Simulation summary

formula, space group, system, functional, remark, calculated E_g [eV], measured
beta-cristobalite SiO2, I-42d, -, r²SCAN, -, 6.53, "SiO2 (amorphous, fused silica): band gap = 9.0 eV (298 K)"
GePtO4, #109, -, HSE, -, 2.77, -
BaMgS2O8, R-3, -, DFT-LDA, -, 6.02, -
Sc4AuZn3, #123, -, HSEsol, -, 0.00, -
K2InI5, #5, -, HSE, -, 2.88, -
Al2NP, #26, -, HSE, -, 1.41, -
Ba2RuInO6, #225, -, HSEsol, not the ground state, 2.28, -
Zn2Al, #12, -, HISS, -, 0.00, -
AlAu, #164, "(2,2) superlattice", r²SCAN, -, 0.00, "AlAu (phase not stated): band gap = 0 eV (metallic, no gap)"
AlSn2GeC3N, Pm, -, HISS, -, 3.04, -
CsLuInF7, #38, -, HSE, -, 7.02, -
InGaN2, #115, "under biaxial strain of +2% in the (100) plane, other dimensions fixed", r²SCAN, -, 0.39, "In0.5Ga0.5N (alloy, wurtzite, P63mc): band gap = 1.75 eV (film, 295 K, optical absorption)"
NbTiN, #157, constrained to the NbVN lattice, GGA-PBEsol, -, 0.00, -
chalcopyrite AgGaSe2, I-42d, -, HSE, -, 1.40, "band gap = 1.83 eV (chalcopyrite, 300 K)"
Zn2SeTe, #160, -, LDA+SOC, doubtful: the gap is so narrow that the bands may be crossed or inverted, 0.06, "ZnSe0.5Te0.5 (alloy, F-43m): band gap = 2.12 eV"
BaPb2F6, #71, P = 2.5 GPa, HSE, -, 5.77, -
AlNb2Mo3, #10, -, r²SCAN, -, 0.00, -
rock-salt NaBr, Fm-3m, +2.25% shear strain between [110] and [001], GGA-PBEsol, -, 4.03, "unstrained NaBr (NaCl structure, Fm-3m): band gap = 7.5 eV (approximate value)"
In2Ga4P3Sb3, P3m1, -, rVV10, -, 0.00, -
ScAl3N4, #38, P = 8 GPa, DD-PBE0, -, 4.32, -
wurtzite ZnS, #186, -, AM05, -, 2.18, "band gap = 3.91 eV (2H, 2 K, gap at Gamma)"
BaTiAs2O8, #147, -, MS0, -, 3.40, -
Ag2HgSiSSe3, #8, -, DD-RSH-CAM, -, 1.22, -
GeSi2C3, P3m1, -, B3PW91, -, 2.91, -
Ti2NiAg, #99, -, SCAN, -, 0.00, -
B2 TiRu, -, [001]–[110] shear strain: +6.75%, GGA-PBEsol, -, 0.00, "unstrained TiRu (B2, Pm-3m): band gap = 0 eV (a metal, no gap)"
Mg2AgInSe4, I-42m, -, HSE, -, 2.19, -
AlSb, -, under biaxial strain of +0.8% in the (110) plane, WC, -, 1.09, "unstrained AlSb (zincblende, F-43m): band gap = 1.63 eV"
Ti4ZrN4, #87, under biaxial strain of -4.5% in the (001) plane, r2SCAN+SOC, -, 0.00, -
SiGeCl4, #31, "under biaxial strain of +3% in the (100) plane, other dimensions fixed", HSE06+D3, -, 2.93, -
TiCrN, P4/nmm, -, SCAN+rVV10, -, 0.00, -
Al5AsSb4, #44, constrained to the Ga5AsSb4 lattice, HSEsol, -, 1.49, -